ScHfCo6B4 [P6/mmm] by r²SCAN -> bulk modulus 239 GPa
YAlWO6 [P312] by r²SCAN -> bulk modulus 171 GPa
Re3SbS3 [R-3] by r²SCAN -> bulk modulus 64 GPa
RbMn2AlO6 [Cmcm] by r2SCAN+rVV10 -> bulk modulus 76 GPa
CaIr4Zn2Ge2 [I4/mmm] by r²SCAN -> bulk modulus 165 GPa
Cr2GaC [P63/mmc] by r²SCAN -> bulk modulus 143 GPa [experimental value: bulk modulus = 188 GPa (powder, synchrotron XRD in a diamond anvil cell to 50 GPa)]
Yb2PI [R-3m] by r²SCAN -> bulk modulus 38 GPa
AlPO4 [I-4] by r²SCAN -> bulk modulus 21 GPa [experimental value: AlPO4 (berlinite, P3121): bulk modulus = 29.3 GPa (single crystal, 298 K, adiabatic)]